Calculated properties

Ca2CdTeO6 (P2_1/c) by DFT-HSE06 => theoretical energy gap 3.77 eV [observed: band gap = 3.9 eV (powder, diffuse reflectance)]